Within SCAN, Hf2GaSb3 (space group P-4m2) is found to have a density of states within about 0.2 eV of the Fermi level of 0.370 states/eV per atom.
Within BEEF-vdW, W₃N (space group #182) is found to have a density of states within about 0.2 eV of the Fermi level of 0.536 states/eV per atom.
Within optB88-vdW, In₃MgBa₂ (space group #8) is found to have a density of states within about 0.2 eV of the Fermi level of 0.569 states/eV per atom.
Within r2SCAN meta-GGA, Ta2WNb3 (space group Amm2) is found to have a density of states within about 0.2 eV of the Fermi level of 1.127 states/eV per atom, a Drude plasma energy (mean over directions) of 7.331 eV and a resistivity times mean free path, ρλ (mean over directions) of 5.628 10⁻¹⁶ Ω m².
Al₅CuTa₂ (space group #123) (keeping the Mo₂CuAl₅ lattice) was studied in PBEsol+SOC, where its density of states within about 0.2 eV of the Fermi level equals 0.551 states/eV per atom.
Within PBEsol+SOC, IrTa (space group #63) is found to have a density of states within about 0.2 eV of the Fermi level of 0.612 states/eV per atom and a mean Fermi velocity of 3.614 10⁵ m/s.
Within rVV10, ReNb2S2Se4 (space group P3m1) is found to have a density of states within about 0.2 eV of the Fermi level of 0.772 states/eV per atom, a spin polarisation near the Fermi level of 26.24 %, a shear modulus (Hill average) of 19.10 GPa, a Young's modulus (Hill average) of 49.97 GPa, an elastic constant C11 of 91.74 GPa and an elastic constant C12 of 45.85 GPa.
Within AM05, Zn₃AuPd₂ (space group #123) (pressurized to 5 GPa) is found to have a density of states within about 0.2 eV of the Fermi level of 0.292 states/eV per atom.
Within HISS+SOC, HfTiTe4 (space group P2/m) is found to have a density of states within about 0.2 eV of the Fermi level of 0.153 states/eV per atom.
Within DFT-LDA, MoIr (space group P4/mmm) is found to have a density of states within about 0.2 eV of the Fermi level of 0.520 states/eV per atom, a mean Fermi velocity of 7.361 10⁵ m/s, a Drude plasma energy (mean over directions) of 7.713 eV, a Drude plasma energy (in the basal plane) of 7.950 eV, a Drude plasma energy (along c) of 7.215 eV and a resistivity times mean free path, ρλ (mean over directions) of 7.209 10⁻¹⁶ Ω m².
YMg₂ (space group #191) was studied in HISS, where its density of states within about 0.2 eV of the Fermi level equals 0.776 states/eV per atom, its mean Fermi velocity equals 5.178 10⁵ m/s, its shear modulus (Hill average) equals 29.82 GPa, its Young's modulus (Hill average) equals 71.95 GPa, its elastic constant C11 equals 94.47 GPa and its elastic constant C12 equals 15.42 GPa.
Within r2SCAN meta-GGA, Sn4SiGe3 (space group Pmm2) (+4.5% shear strain between [001] and [100]) is found to have a density of states within about 0.2 eV of the Fermi level of 0.077 states/eV per atom, an energy relative to the unstrained cell of 6.915 meV/atom and a shear stress of 1.744 GPa.
InAu₂Cu (space group #123) (keeping the PdAu₂In lattice) was studied in DFT-LDA, where its density of states within about 0.2 eV of the Fermi level equals 0.318 states/eV per atom and its mean Fermi velocity equals 11.18 10⁵ m/s.
Within r2SCAN meta-GGA, Co₄N (space group #221) ((001)-plane biaxial strain: +1.6%) is found to have a density of states within about 0.2 eV of the Fermi level of 0.956 states/eV per atom, a spin polarisation near the Fermi level of -79.68 %, a largest spin moment on one atom of 2.109 μB, an energy relative to the unstrained cell of 7.125 meV/atom and a mean in-plane stress, positive in tension of 6.885 GPa. As measured, Co4N (Pm-3m) has an ordered moment of 1.75 μB (film, for Co, 17 K, polarised neutron reflectivity at 0.5 T).
TaNb2Mn (space group Immm) was studied in DFT-LDA, where its density of states within about 0.2 eV of the Fermi level equals 0.626 states/eV per atom and its mean Fermi velocity equals 5.259 10⁵ m/s.
Within MS-B86bl, CdTaTi₂ (space group #225) is found to have a density of states within about 0.2 eV of the Fermi level of 1.177 states/eV per atom and a mean Fermi velocity of 2.702 10⁵ m/s.